LDA run on BaPbO3 in Imma, +1% uniaxial strain along [100] (remark: doubtful: the gap is so narrow that the bands may be inverted) finished: directionally averaged hole effective mass (harmonic mean) = 1.687 m₀
r²SCAN run on MoSiC2 in No. 156, +3% isotropic strain within the (10-10) plane finished: length of lattice vector c = 5.709 angstrom, crystal density = 5.082 g cm⁻³, mean nearest-neighbour distance = 1.950 angstrom, min. Si–1NN distance = 1.880 angstrom, first-shell Si bond distance (max.) = 1.998 angstrom, out-of-plane strain normal to (10-10) = -1.876 %
optB88-vdW run on TiNbO4 in No. 115 finished: net magnetization = 0.15 μB/atom
PET-OMat-S (machine-learned potential) run on tetragonal tungsten disilicide, +1% uniaxial deformation along [001] (remark: without LO-TO splitting) finished: highest phonon wavenumber at q = 0 (without LO–TO splitting) = 421 cm^-1; vs measured: WSi2 (I4/mmm): highest zone-centre phonon = 450 cm⁻¹ (film, Raman scattering)
LDA run on SnBiSbSe4 in No. 160 finished: atomic volume = 26.6 A^3/atom
PBE run on SnMoN2Br2 in P-6m2 finished: spin polarisation near the Fermi level = 29.71 %
LDA run on RuBiO3 in No. 221 (remark: doubtful: it includes the strain energy of another functional's geometry) finished: formation energy from the elements = -1.00 eV/atom
PBE0@PBE run on CsRbClI in P4mm, -3.6% biaxial strain in the (001) plane finished: computed bandgap energy = 5.85 eV
PBEsol run on Sc2YAlO6 in No. 8 (remark: doubtful) finished: electron effective mass = 1.91 m₀
PBE run on ordered Mg0.5Cd0.5S in No. 160, +3% isotropic strain within the (10-10) plane finished: energy difference ΔE with respect to the unstrained lattice = 11.10 meV per atom, average of the two in-plane principal stresses (tension taken as positive) = 2.331 GPa
rev-vdW-DF2 run on B12GeC2 in No. 8, -1.2% uniaxial deformation along [001] finished: electron effective mass = 0.45 m₀
PBEsol run on BaH2GeO4 in No. 122, keeping the SrH2GeO4 lattice finished: electron effective mass = 0.43 m₀
PBEsol run on Ni2GeSi in P21, +2.4% biaxial strain in the (001) plane finished: first-shell Si bond distance (max.) = 2.902 angstrom, out-of-plane strain normal to (001) = -3.202 %
LDA (VWN) run on Sr2AgO4 in No. 139, +1.5% uniaxial deformation along [100] (remark: doubtful) finished: DOS within ~0.2 eV of E_F = 0.202 states/eV per atom
PBE run on KNbO2S in No. 99, +3% isotropic strain within the (001) plane finished: out-of-plane strain normal to (001) = -4.102 %
vdW-DF-cx run on HgCd2S2Se in No. 156 finished: VRH shear modulus G = 12.91 GPa, Young's modulus (Voigt–Reuss–Hill average) = 35.91 GPa, elastic constant C11 = 77.04 GPa, elastic constant C12 = 45.58 GPa, elastic constant C13 = 41.23 GPa, elastic constant C33 = 81.71 GPa
vdW-DF2 run on WMoS2Te2 in P-6m2, +3.6% shear strain between [11-20] and [1-100] finished: computed bandgap energy = 0.00 eV
GFN1-xTB (tight binding) run on GeSi2N4 in No. 11, -2.4% isotropic strain within the (001) plane finished: energy difference ΔE with respect to the unstrained lattice = 13.28 meV per atom, average of the two in-plane principal stresses (tension taken as positive) = -7.640 GPa
r²SCAN run on KNbS3 in No. 160 finished: crystal density = 3.175 g cm⁻³, mean nearest-neighbour distance = 2.498 angstrom, cell length a = 6.897 angstrom, length of lattice vector c = 8.690 angstrom, ⟨d_NN⟩ (S site, 2-fold coordination) = 2.494 angstrom
r²SCAN run on CsFeS2 in No. 71, +1% uniaxial deformation along [010] finished: computed minimum direct energy gap = 1.635 eV
r²SCAN run on HfSc3N4 in No. 221 finished: DOS within ~0.2 eV of E_F = 0.141 states/eV per atom
PBE run on In2GaSb3 in No. 44 finished: formation energy from the elements = -0.13 eV/atom
PBEsol run on HfFeGe in P-62m, -1% biaxial strain in the (10-10) plane finished: length of lattice vector c = 3.648 angstrom, crystal density = 11.69 g cm⁻³, mean nearest-neighbour distance = 2.499 angstrom, min. Fe–1NN distance = 2.381 angstrom, first-shell Fe bond distance (max.) = 2.972 angstrom, out-of-plane strain normal to (10-10) = 0.927 %; vs measured: unstrained HfFeGe (P-62m): a = 6.56, c = 3.725 Å (single crystal, single-crystal X-ray diffraction)
non-SCC DFTB (tight binding) run on silica in No. 5, -2% isotropic strain within the (001) plane finished: energy difference ΔE with respect to the unstrained lattice = 4.721 meV per atom, average of the two in-plane principal stresses (tension taken as positive) = -2.328 GPa